DFT results

With r2SCAN, we obtain for monoclinic PbMgSSe in C2/m a volume of 29 Å³/atom. With HSE06, we obtain for Ge4SnC3 in P3m1 a volume of 16 Å³/atom. With PBEsol, we obtain for tetragonal Sm3YO4Br4 in I4mm a volume of 20 Å³/atom. Calculations on trigonal SnPb5Te6 in P-31m with r2SCAN yield a volume of 35 Å³/atom. Calculations on SrInClBr2 in P21/m with PET-OMAD-S (machine-learned potential) yield a volume of 33 Å³/atom. With PET-MAD-S 1.6 (machine-learned potential), we obtain for rhombohedral CdGaSbTe in R3m a volume of 32 Å³/atom. With PBEsol, we obtain for tetragonal ZrTe in I41md a volume of 24 Å³/atom. Experiment gives ZrTe (P-6m2) a volume of 23.68 Å³/atom (diffraction). With PBEsol+SOC, we obtain for Sb3Se2 in R-3m a volume of 27 Å³/atom. With HSE06, we obtain for Pd2AuIn in P4/mmm a volume of 17 Å³/atom. With LDA, we obtain for tetragonal Y4Ir3Pd in P4/mmm a volume of 19 Å³/atom. With SevenNet-l3i5 (machine-learned potential), we obtain for Ca2In2I3Cl3 in Cm a volume of 36 Å³/atom. Calculations on hexagonal Ti2Sn in P63/mmc (pressurized to 8 GPa) with PET-MAD-S 1.6 (machine-learned potential) yield a volume of 17 Å³/atom. When Ti2Sn (P63/mmc) at ambient pressure is measured, the volume is 17.81 Å³/atom (diffraction). With vdW-DF-cx, we obtain for trigonal HfTaSnSe6 in P3m1 a volume of 24 Å³/atom. With PBEsol, we obtain for trigonal In2Ga2AsP3 in P3m1 a volume of 23 Å³/atom. With LDA, we obtain for tetragonal CaMgIn in P4/nmm (pressurized to 4 GPa) a volume of 24 Å³/atom. With SCAN+rVV10, we obtain for BaSrCdB2O6 in Cm a volume of 13 Å³/atom.